{"formula": "Mn27Co2", "sg": "Cm", "case": "far pair", "xc": "PBEsol", "density of states within about 0.4 eV of the Fermi level [states/eV per atom]": 1.282, "spin polarisation near the Fermi level [%]": 3.20, "net spin moment of the cell [μB]": 5.596, "largest spin moment on one atom [μB]": 1.886, "interaction energy of the pair (negative for attraction) [eV]": -0.356}
{"formula": "AlNO2Zn2", "sg": "Cmc21, #36", "case": "substitutional gallium impurity at the aluminum site, 1-in-6 replacement", "xc": "r2SCAN0", "calculated widest gap near the Fermi level [eV]": 4.202, "calculated gap between filled and empty levels [eV]": 4.202}
{"formula": "GdCoSi3", "sg": "I4mm", "case": "(100) surface, 8.1 Å film", "xc": "HSE06", "density of states within about 0.2 eV of the Fermi level [states/eV per atom]": 0.218, "spin polarisation near the Fermi level [%]": -13.67, "largest spin moment on one atom [μB]": 7.086}
{"formula": "Nb4Ta(001) surface", "sg": "I4/m, #87", "case": "film thickness 9.8 Å", "xc": "LDA", "work function [eV]": 3.87}
{"formula": "silica", "sg": "P6322, #182", "case": "substitutional rhenium impurity at the silicon site, 1-in-12 replacement", "xc": "r²SCAN", "lattice constant a [Å]": 5.040, "lattice constant c [Å]": 8.726, "change in volume per atom [%]": 2.019}
{"formula": "AgCNO", "sg": "Cmcm, #63", "case": "substitutional copper impurity at the silver site, with 25% copper", "xc": "CAM-B3LYP", "calculated widest gap near the Fermi level [eV]": 6.366, "calculated gap between filled and empty levels [eV]": 6.366, "experiment": "undoped AgCNO (Cmcm): optical gap 4.0 eV (optical)"}
{"formula": "RhBi4", "sg": "P4/nbm", "case": "(110) surface, 19.9 Å film", "xc": "MACE-MPA-0 (machine-learned potential)", "surface energy [J/m²]": 0.46}
{"formula": "BiSiTe3", "sg": "R-3, #148", "case": "two-dimensional (2D) nanosheet, 3 layers thick", "xc": "rev-vdW-DF2", "electron affinity [eV]": 4.20}
{"formula": "PdTa2", "sg": "Fmmm, #69", "xc": "r²SCAN", "density of states within about 0.2 eV of the Fermi level [states/eV per atom]": 0.750, "mean Fermi velocity [10⁵ m/s]": 4.671}
{"formula": "Ni2Se3(0001) surface", "sg": "R-3c, #167", "case": "film thickness 13.0 Å", "xc": "HSE06", "density of states within about 0.4 eV of the Fermi level [states/eV per atom]": 0.415}
{"formula": "AgBaS2SeY", "sg": "Cmcm, #63", "xc": "r²SCAN", "lattice constant a [Å]": 4.155, "lattice constant b [Å]": 13.99, "lattice constant c [Å]": 10.62}
{"formula": "HfTe", "sg": "P4/nmm, #129", "xc": "r2SCAN+D3(BJ)", "volume [Å³ per atom]": 24.6}
{"formula": "CdMg2Se2Te", "sg": "Cmc21, #36", "xc": "PET-OMAD-S (machine-learned potential)", "remark": "without LO-TO splitting", "top optical phonon [cm⁻¹]": 279}
{"formula": "Fe6Co2N", "sg": "I4/mmm", "case": "(101) surface, 12.3 Å film", "xc": "HSE06", "calculated band gap [eV]": 0.00}
{"formula": "stannite Cu2HgSiTe4", "sg": "I-42m", "case": "Sn substituting for Hg, 1 in 4", "xc": "r²SCAN", "remark": "doubtful", "net spin moment of the cell [μB]": 0.222, "largest spin moment on one atom [μB]": 0.028}
{"formula": "NSc2Y(11-20) surface", "sg": "R-3m, #166", "case": "film thickness 4.9 Å", "xc": "r2SCAN+D3(BJ)+SOC", "density of states within about 0.2 eV of the Fermi level [states/eV per atom]": 1.201}
{"formula": "L12 Rh3Ta(111) surface", "case": "film thickness 13.3 Å", "xc": "optPBE-vdW", "remark": "doubtful: it includes the strain energy of another functional's geometry", "surface energy [J/m²]": 2.51}
{"formula": "scandium aluminate perovskite(100) surface", "case": "film thickness 5.2 Å", "xc": "HISS", "calculated band gap [eV]": 5.37}
{"formula": "BaCrS3", "sg": "P63/mmc, #194", "case": "substitutional vanadium impurity at the chromium site, 1-in-6 replacement", "xc": "r²SCAN", "density of states within about 0.4 eV of the Fermi level [states/eV per atom]": 0.571, "spin polarisation near the Fermi level [%]": 55.72, "net spin moment of the cell [μB]": 11.26, "largest spin moment on one atom [μB]": 2.373}
{"formula": "ScAsO3", "sg": "R3m", "xc": "SOGGA11", "elastic constant C33 [GPa]": 70.21, "elastic constant C44 [GPa]": 6.27, "Poisson's ratio (Hill average)": 0.373, "longitudinal speed of sound in a polycrystal [km/s]": 5.036, "transverse speed of sound in a polycrystal [km/s]": 2.268, "elastic Debye temperature [K]": 302.6}
{"formula": "AlCu2Ti", "sg": "Fm-3m, #225", "case": "substitutional tantalum impurity at the titanium site, 1-in-8 replacement", "xc": "r²SCAN", "substitution energy [eV]": 1.11}
{"formula": "CrGe2", "sg": "Pnma", "xc": "PBEsol", "lattice constant a [Å]": 6.154, "lattice constant b [Å]": 3.337, "lattice constant c [Å]": 8.167, "density [g/cm³]": 7.813, "mean distance to the nearest neighbour [Å]": 2.475, "shortest distance between two atoms [Å]": 2.444}
{"formula": "Cu2O2ScSeTeY", "sg": "Imm2, #44", "xc": "HSE06", "calculated band gap [eV]": 1.72}
{"formula": "Cu3Zr(0001) surface", "sg": "P63/mmc, #194", "case": "film thickness 8.4 Å", "xc": "r2SCAN+SOC", "density of states within about 0.2 eV of the Fermi level [states/eV per atom]": 0.751}
{"formula": "CaCu2Si", "sg": "P63/mmc", "case": "Zn substituting for Cu, 1 in 16", "xc": "r²SCAN", "remark": "doubtful", "density of states within about 0.4 eV of the Fermi level [states/eV per atom]": 0.309}
{"formula": "copper molybdate-III", "case": "substitutional fluorine impurity at the oxygen site (next to 1 Cu and 1 Mo), 1-in-16 replacement", "xc": "PBEsol", "remark": "not the ground state", "density of states within about 0.4 eV of the Fermi level [states/eV per atom]": 0.289, "spin polarisation near the Fermi level [%]": -53.74, "net spin moment of the cell [μB]": 2.991, "largest spin moment on one atom [μB]": 0.528}
{"formula": "MoAl2Cu3", "sg": "C2", "xc": "HSE06", "calculated band gap [eV]": 0.00}
{"formula": "Nb9Te17Se", "sg": "Cm", "xc": "HSE12", "density of states within about 0.4 eV of the Fermi level [states/eV per atom]": 0.310}
{"formula": "Al3Cu2RhZr3", "sg": "P-62m, #189", "xc": "MACE-MPA-0 (machine-learned potential)", "bulk modulus [GPa]": 113}
{"formula": "H2S2Sr", "sg": "P-3m1, #164", "case": "neutral hydrogen vacancy, 45-site supercell", "xc": "rVV10", "remark": "doubtful: differences from other cells or methods may come from unequal k-meshes, smearings or other settings", "largest spin moment on one atom [μB]": 0.688}
{"formula": "BaGeO4Sr", "sg": "P21/m, #11", "xc": "MACE-MPA-0 (machine-learned potential)", "shear modulus (Hill average) [GPa]": 16.11, "Young's modulus (Hill average) [GPa]": 43.66, "Poisson's ratio (Hill average)": 0.355}
{"formula": "BiNbO4", "sg": "P-1", "case": "Fe substituting for Bi (7-fold site), 1 in 4", "xc": "r²SCAN", "substitution energy [eV]": 0.64}